{"formula": "barium lead titanium oxide (BaPbTi₂O₆)", "sg": "P3m1", "xc": "r2SCANh", "calculated VBM–CBM gap [eV]": 3.37}
{"formula": "potassium thorium fluoride (K₇Th₆F₃₁)", "sg": "R3", "xc": "hybrid DFT (HSE06)", "calculated VBM–CBM gap [eV]": 9.15}
{"formula": "Ag₃AuGe₂Mg₂Te₈", "sg": "P4̄", "xc": "r2SCAN+rVV10", "calculated VBM–CBM gap [eV]": 0.48}
{"formula": "potassium aluminum oxide (K₃AlO₃)", "sg": "C2/m", "xc": "hybrid DFT (HSE06)", "calculated VBM–CBM gap [eV]": 4.60}
{"formula": "vanadium molybdenum oxide (V₂Mo₃O₁₄)", "sg": "P1", "xc": "r2SCAN+U", "calculated VBM–CBM gap [eV]": 1.91}
{"formula": "BaLaO₉Si₃Tl", "sg": "Cc", "xc": "hybrid DFT (HSE06)", "calculated VBM–CBM gap [eV]": 5.43}
{"formula": "potassium gadolinium sulfide (KGdS₂)", "sg": "R3̄m", "experiment": "KGdS2 (R-3m): band gap = 3.76 eV (doped, band edge in photoluminescence excitation)", "xc": "hybrid DFT (HSE06)", "calculated VBM–CBM gap [eV]": 3.31}
{"formula": "AgCs₃GaSb₃Zn", "sg": "P6̄2c", "xc": "HSE06+D3", "calculated VBM–CBM gap [eV]": 1.05}
{"formula": "As₂SiZn", "sg": "P4̄m2", "experiment": "As2SiZn (chalcopyrite, I-42d): band gap = 1.7 eV (298 K)", "xc": "G0W0 with spin-orbit coupling", "calculated VBM–CBM gap [eV]": 0.94}
{"formula": "cesium zinc scandium sulfide (CsZnScS₃)", "sg": "R3m", "xc": "hybrid DFT (HSE06)", "calculated VBM–CBM gap [eV]": 2.71}
{"formula": "BeGa₂GeN₄", "sg": "Pc", "xc": "hybrid DFT (HSE06)", "calculated VBM–CBM gap [eV]": 4.12}
{"formula": "Ag3Al5Se9", "sg": "Pna21", "xc": "hybrid DFT (HSE06)", "calculated VBM–CBM gap [eV]": 2.42}